r2SCAN predicts that Nb3N5 (Cmcm) has an average high-frequency dielectric constant of 11.47 and a direction-averaged n(0) of 3.387.

PBEsol predicts that TlMgO₆I (P312, #149) has a stiffness matrix element C33 of 166.0 GPa, a stiffness matrix element C44 of 38.95 GPa, a Poisson's ratio (Voigt–Reuss–Hill average) of 0.319, a longitudinal wave speed c_L in a polycrystal of 5.269 km s⁻¹, a transverse elastic wave velocity in the polycrystal of 2.717 km s⁻¹ and a Θ_D (elastic) of 393.6 K.

TASK predicts that InSbS₃ (Cmc2₁, #36) (+2.4% uniaxial strain along [010]) has a calculated E_g (direct) of 1.825 eV.

HSE06 gives InZnGa6 (P4/mmm) a density of electronic states g(E) within roughly 0.2 eV on either side of the Fermi level of 0.275 states/eV per atom.

PET-OMAD-S (machine-learned potential) predicts that aluminium orthophosphate (I-4, #82) has a bulk modulus of 19 GPa. In the lab, AlPO4 (berlinite, P3121) shows a bulk modulus of 36 GPa (single crystal, isothermal, K' assumed 4, diamond anvil cell XRD).

MS-B86bl predicts that InYCO (P6₃mc, #186) has an effective mass of electrons of 0.27 m_e.

Stillinger-Weber (force field) gives ordered Cd₀.₂Hg₀.₈Te (I-4, #82) (remark: without LO-TO splitting) a top zone-centre optical mode of 186 cm⁻¹. In experiments on Cd0.2Hg0.8Te (alloy, F-43m), the highest zone-centre phonon is 152 cm⁻¹ (film, 300 K, far-infrared reflectivity).

BEEF-vdW gives Al₃Mo (Fmmm, #69) a V/N of 15.2 Å^3/atom. When Al3Mo (Cm) is measured, the volume is 15.11 Å³/atom (diffraction).

r2SCAN gives Sn₃Ge₂Si (I-4m2, #119) a minimum optical phonon frequency ω_min at the Γ point (imaginary modes negative) of 56.87 cm⁻¹.

GFN1-xTB (tight binding) predicts that Ga₆As₅Sb (Pmm2, #25) has a Θ_D (elastic) of 266.5 K.

SCAN+rVV10 gives Na₄Cs₄PoTe₃ (I4mm, #107) a hole conductivity effective mass (directional harmonic mean) of 0.925 m_e.

HSE06 gives MgAg2GeSe4 (I-42m) a crystal density of 4.998 g/cm3, a mean nearest-neighbour (NN) spacing of 2.477 angstrom, an a-axis length of 5.838 angstrom, a lattice constant c of 12.26 angstrom and an average Se-site bond length (4 nearest neighbors) of 2.575 angstrom.